Computed values

TiCoNiSi2 in I-4m2 by PBE => energy of formation -0.6 eV per atom
InBN2 in P3m1 by PBE => mean electron mass 0.16 electron masses
HfTi3O8 in C2/m, biaxial ε∥ = +1%, (100) plane by PBEsol => volume 11 Å³ per atom
TiSnS4 in Imma, 2 GPa by SevenNet-l3i5 (machine-learned potential) => volume 22 Å³ per atom
L10 NiFe in P4/mmm, -0.5% uniaxial deformation along [100] by MACE-MPA-0 (machine-learned potential) => volume 11 Å³ per atom [experimental value: unstrained NiFe (P4/mmm): volume = 11.49 Å³/atom (diffraction)]
InAlGa2O6 in R3, +3% uniaxial strain along [1-100], other dimensions held by PBE (remark: doubtful) => hole mass (harmonic mean over directions) 1.628 m_e
In2SeS in P-6m2 by PBE+D3(BJ) => energy of formation -0.5 eV per atom
YGaAl2N4 in P-42m, -1% uniaxial deformation along [001] by PBEsol => volume 12 Å³ per atom
GeZnTe2 in R-3m by SevenNet-0 (machine-learned potential) => energy of formation -0.2 eV per atom
NiRu2 in Immm by PBEsol => density of states within about 0.2 eV of the Fermi level 0.961 states/eV per atom, mean Fermi velocity 3.808 10⁵ m/s
ZnS in P63mc, biaxial ε∥ = +1.6%, (0001) plane by PET-MAD-S 1.6 (machine-learned potential) => energy relative to the unstrained cell 4.700 meV/atom, mean in-plane stress, positive in tension 2.359 GPa
chalcopyrite CuGaS2 in I-42d by LDA => mean electron mass 0.09 electron masses [experimental value: electron mass = 0.13 m_e (phase-shift-difference)]
TiSnTaS6, 2D form by r2SCAN (remark: doubtful) => work function 5.7 eV
Nb7V in P2/m, +2.4% uniaxial strain along [010] by PET-OMAD-S (machine-learned potential) => volume 17 Å³ per atom
Na2SeO in P-6m2, at 10 GPa by PBE => volume 16 Å³ per atom
HfZrSe4, 2D form, biaxially strained in plane by +0.8% by PBE => theoretical band gap 0.6 eV
Cu6ZnBi in Pmm2 by PET-OMat-S (machine-learned potential) (remark: doubtful: it relaxed to a cell whose proportions differ from the given one's by over 8%; without LO-TO splitting) => top optical phonon 221 cm⁻¹
WCr2B3 in Amm2 by PBE => density of states within about 0.4 eV of the Fermi level 0.624 states/eV per atom
ZrSeTe, 2D form by r2SCAN => electron affinity 4.9 eV
AlBNP in R3m by HSE06@PBE => theoretical band gap 1.6 eV
Ge3Si2C in Imm2, 15 GPa by PBEsol => longest distance from Si to its first shell of neighbours 2.248 Å, change in volume -11.08 %
HfTiO4 in Pmma, ordered Pmma structure with 100% unlike-atom pairs by PBE => theoretical smallest direct gap 2.965 eV
W2Si in I4/mcm by revPBE => density of states within about 0.2 eV of the Fermi level 0.550 states/eV per atom
Ni2GeSi in P21 by PET-OMat-S (machine-learned potential) => bulk modulus 144 GPa